- strontium scandium indium oxide (Sr₂Sc₃InO₈) (Cm): r2SCAN+D3(BJ)-ATM (remark: doubtful) hole effective mass mh* harmonically averaged over directions 1.493 m_0
- ScSb3STe5 (Pm): rVV10 ΔHf -0.45 eV atom⁻¹
- ScZrIr2 (Cmmm): HSE06 (remark: doubtful: it includes the strain energy of another functional's geometry) ΔHf -1.09 eV atom⁻¹
- Pt₂S₃Te (P3m1), -1.5% biaxial strain in the (0001) plane: r2SCAN+D3(BJ) average volume per atom 20.1 Å^3/atom
- sodium tantalum selenide (NaTaSe₂) (P-6m2): r²SCAN ΔHf -1.06 eV atom⁻¹
- BePbS2 (Pmc21): HSE06 frequency of the lowest Γ-point optical mode (negative values denote imaginary frequencies) 41.15 cm⁻¹
- SrRu₃Ga₂ intermetallic (P6/mmm): HSE06 (remark: doubtful; without LO-TO splitting) highest-frequency Γ mode without LO–TO splitting 266 cm⁻¹
- Nb₂RuMo₂ intermetallic (I4/mmm): HSE06 (remark: doubtful: it includes the strain energy of another functional's geometry) ΔHf -0.24 eV atom⁻¹
- Au2PdSn (R3m): r2SCAN+D3(BJ)-ATM average volume per atom 19.8 Å^3/atom
- Ca2Li3Ga (Cm): PBEsol longitudinal sound velocity vl (polycrystalline) 4.471 km/s, polycrystalline shear wave velocity 2.518 km/s, Debye temperature from elastic wave velocities 289.0 K
- SrRuO3 (I4/mcm), +2% uniaxial strain along [001], other dimensions held: r²SCAN density of states within about 0.2 eV of the Fermi energy 0.268 states/eV per atom, DOS spin polarization near EF -81.99 %, largest single-site spin moment (m_max) 1.264 μB, strain energy 4.809 meV/atom, uniaxial stress (+ tensile, − compressive) 6.059 GPa; vs observed: unstrained SrRuO3 (Pnma): ordered moment 1.4 μB (for Ru, neutron powder diffraction)
- manganese zinc telluride (MnZn₃Te₄) (P-42m): PET-OMat-S+D3(BJ) (machine-learned potential) average volume per atom 28.7 Å^3/atom
- In₃BSbAs₃ (Amm2): optPBE-vdW (remark: without LO-TO splitting) highest-frequency Γ mode without LO–TO splitting 474 cm⁻¹
- CSi₅ (I-4m2): r²SCAN (remark: without LO-TO splitting) highest-frequency Γ mode without LO–TO splitting 601 cm⁻¹
- CaZn₂Cu₄ intermetallic (I4/mmm): r2SCAN+D4 density of states within about 0.2 eV of the Fermi energy 0.335 states/eV per atom
- Al₃PBiSb (P3m1): HSE06 Debye temperature from elastic wave velocities 301.9 K
- yttrium indium nitride (Y₂InN) (R-3m): PBEsol average volume per atom 20.5 Å^3/atom
- magnesium mercury zinc selenide (Mg₂HgZn₃Se₆) (P3m1): r2SCAN+rVV10 hole effective mass mh* harmonically averaged over directions 0.370 m_0
- ZrMoS₃Te (P3m1): BEEF-vdW (remark: doubtful) ΔHf -0.86 eV atom⁻¹
- MgZr2Al (P4/mmm): BEEF-vdW elastic constant C13 50.32 GPa, elastic constant C33 125.5 GPa, elastic constant C44 62.57 GPa, Poisson's ratio (Voigt–Reuss–Hill average) 0.278, longitudinal sound velocity vl (polycrystalline) 5.393 km/s, polycrystalline shear wave velocity 2.991 km/s
- scandium aluminum nitride (Sc₅Al₃N₈) (Pmmm): OFR2 calculated bandgap 0.56 eV
- zirconium titanium vanadium oxide (Zr₂Ti₃VO₂) (Imm2), -2.4% uniaxial strain along [010]: r²SCAN largest Zr–ligand distance in the first coordination shell 2.323 Å, avg. transverse strain εT 0.534 %
- calcium rhodium cobalt boride (Ca₂Rh₃Co₂B₄) (Fmmm): HSE06 ΔHf -0.50 eV atom⁻¹
- Mg₄Ag₃Ga intermetallic (P4/mmm): HSE06 average volume per atom 18.6 Å^3/atom